First-principles data

r²SCAN predicts that Li3AlF6 [C2/m] has a heat of formation of -3.4 eV/atom. When Li3AlF6 (C2/c) is measured, the formation enthalpy is -3384 kJ/mol (298 K, NIST-JANAF thermochemical tables).
r²SCAN predicts that MnTiAs [P-62m, hexagonal] has a heat of formation of -0.7 eV/atom.
r²SCAN predicts that Ba2AsO4F [C2/m, monoclinic] has a heat of formation of -2.8 eV/atom.
r²SCAN predicts that MoRuScO6 [P-42_1m, tetragonal] has a heat of formation of -2.3 eV/atom.
r²SCAN gives PtNiFe6 [Fm-3m, cubic] a heat of formation of 0.0 eV/atom.
r2SCAN+rVV10 gives Cu2MgGeTe4 [I-42m] a heat of formation of -0.3 eV/atom.
r²SCAN gives GaInSr2O5 [Pnma, orthorhombic] a heat of formation of -2.5 eV/atom.
r²SCAN gives GeN [C2/m] a heat of formation of -0.1 eV/atom.